DFT results

Calculations on Al2PAs (space group R3m) with rSCAN yield an electron effective mass of 0.32 m0.

With rev-vdW-DF2, we obtain for tetragonal YOCl (space group P4/nmm) (-1.5% biaxial strain in the (001) plane) a direction-averaged hole mass m_h (harmonic mean) of 0.959 m0.

Calculations on trigonal MgCo₂O₃ (space group P3m1) with r2SCANh (remark: not the ground state) yield a magnetic moment per atom of 1.00 μB/atom.

With r²SCAN, we obtain for monoclinic Cd₄S₂SeTe (space group Cm) (-3% biaxial strain in the (001) plane, other dimensions held) a calculated min. direct gap of 0.927 eV.

As measured, CdS (F-43m) has a volume of 24.81 Å³/atom (diffraction). Calculations on zincblende CdS (space group F4̄3m) with r²SCAN yield a cell volume per atom of 25.5 A^3/atom.

With PBE+D3(BJ), we obtain for 3R-MoSe₂ (space group R3m) (-2% biaxial strain in the (0001) plane) a cell volume per atom of 19.2 A^3/atom.

Calculations on rocksalt TiC with LDA yield a density of electronic states g(E) within roughly 0.2 eV on either side of the Fermi level of 0.155 states/eV per atom and a ⟨v_F⟩ of 5.526 10⁵ m/s.

With r²SCAN, we obtain for HfZrC2 (space group R-3m) a min. optical phonon freq. at Γ (imag. as negative) of 156.6 1/cm.

Calculations on S (space group C2/m) with MS2 (remark: doubtful) yield a density of electronic states g(E) within roughly 0.2 eV on either side of the Fermi level of 0.323 states/eV per atom.

Calculations on hexagonal Co₂IrNiAs₂ (space group P6̄2m) (+2% biaxial strain in the (0001) plane) with MACE-MPA-0 (machine-learned potential) (remark: doubtful: it relaxed to a cell whose proportions differ from the given one's by over 8%) yield a cell volume per atom of 13.4 A^3/atom.

Experimentally, unstrained TiO2 (rutile, P42/mnm) has a highest zone-centre phonon of 826 cm⁻¹ (Raman). With revPBE, we obtain for rutile TiO2 (space group P42/mnm) (-1% biaxial strain in the (001) plane) (remark: without LO-TO splitting) a highest phonon wavenumber at q = 0 (without LO–TO splitting) of 773 1/cm.

With HSE06@PBE, we obtain for monoclinic GeSi₂O₆ (space group C2) (+1.2% uniaxial strain along [001]) a calculated min. direct gap of 6.851 eV.

With r²SCAN, we obtain for orthorhombic HfZr₂TiO₈ (space group C222) (-1% uniaxial strain along [100]) a cell volume per atom of 13.5 A^3/atom.

Calculations on L10 PdFe with EAM (force field) yield a cell volume per atom of 13.4 A^3/atom.

With PBE, we obtain for Sr2NbInO6 (space group Fm-3m) (at 1.5 GPa) a calculated min. direct gap of 3.701 eV.

Calculations on orthorhombic CoNi₃O₄ (space group Cmmm) (+2% uniaxial strain along [001]) with PBE yield a density of electronic states g(E) within roughly 0.2 eV on either side of the Fermi level of 0.649 states/eV per atom, a spin polarisation near the Fermi level of -33.16 %, a highest spin moment of any atom of 2.455 μ_B, an energy relative to the unstrained structure of 1.084 meV/atom and a σ_uniaxial (tensile > 0) of 2.344 GPa.

Calculations on orthorhombic Zr₂Mn₃P₃ (space group Ama2) with PBE yield a magnetic moment per atom of 0.00 μB/atom.

Calculations on monoclinic K₆Si₂O₇ (space group P2₁/c) (+3% biaxial strain in the (100) plane) with mBJ yield a calculated E_gap of 6.61 eV.

With rigid-ion Morse (force field), we obtain for orthorhombic Mg₂ZnO₃ (space group Immm) (-1.6% biaxial strain in the (010) plane) an energy relative to the unstrained structure of 5.386 meV/atom and an average of the two in-plane principal stresses (tension taken as positive) of -6.009 GPa.

Calculations on monoclinic TiHf₂NbO₈ (space group P2) (+1.5% uniaxial strain along [010]) with r²SCAN yield a highest spin moment of any atom of 0.520 μ_B.

Calculations on BaCo4Cu5Ge4 (space group I4/mcm) with PBE yield a highest spin moment of any atom of 1.470 μ_B.

Calculations on tetragonal CdSnO₂ (space group P4/nmm) with rev-vdW-DF2 yield a lattice parameter along the a axis of 4.053 Å, a ρ of 6.641 g cm⁻³ and a mean nearest-neighbour (NN) spacing of 2.241 Å.

Calculations on cubic BaSrHfZrO₆ (space group F4̄3m) with PBEsol yield a formation energy per atom of -3.44 eV/atom.

Calculations on tetragonal Mn₂PCl (space group P4mm) with MACE-MPA-0 (machine-learned potential) (remark: doubtful: it includes the strain energy of another functional's geometry) yield a formation energy per atom of -0.18 eV/atom.